formula & space group & system & method & calculated VBM–CBM gap [eV] & measured \\
\hline
(010) Ga4AlP3Sb2 surface & Cm, monoclinic & film thickness 6.1 Å & HSEsol+SOC & 0.73 & - \\
Ag2In2GeO6 & C2/m, monoclinic & - & HSE & 1.96 & - \\
intermetallic PtNi2 & C2/m, monoclinic & - & HSE & 0.00 & - \\
(110) intermetallic Ni4Cu surface & I4/m, tetragonal & film thickness 3.9 Å & HSE & 0.00 & - \\
Ag6AsPO8 & R3, rhombohedral & - & HSE12s & 1.98 & - \\
intermetallic Hf3RhCu2 & - & thin film exposing the (110) face, ~9 Å thick ({110} of the parent cubic lattice) & rev-vdW-DF2 & 0.00 & - \\
scandium vanadium boride (ScVB4) & - & thin film exposing the (11-20) face, about 8 Å thick, with titanium in place of the outermost scandium & HSE & 0.00 & - \\
intermetallic RuRh8 & I4/mmm, tetragonal & - & r²SCAN & 0.00 & - \\
(110) intermetallic CoNi4Al5 surface & C2/m, monoclinic & film thickness 7.6 Å & r²SCAN & 0.00 & - \\
palladium telluride (Pd2Te3) & R-3c, rhombohedral & - & HISS & 0.00 & - \\
(110) intermetallic ScZr2Bi surface & Cmcm, orthorhombic & film thickness 8.3 Å & DFT-LDA & 0.00 & - \\
NiAg3Cu2Al8 & Pm & - & HSE & 0.00 & - \\
nickel titanium germanide (Ni6TiGe4) & P-6m2, hexagonal & - & r²SCAN-L & 0.00 & - \\
TlCdCrCl6 & P312 & (11-20) surface, 13.0 Å film & optB88-vdW & 0.95 & - \\
(001) LuPO4 surface & I41/a, tetragonal & film thickness 13.7 Å & HISS & 7.67 & bulk LuPO4 (I41/amd): optical gap = 8.6 eV (host exciton creation energy) \\
(100) IrSiTe surface & P21/c, monoclinic & film thickness 11.5 Å & r²SCAN & 0.46 & - \\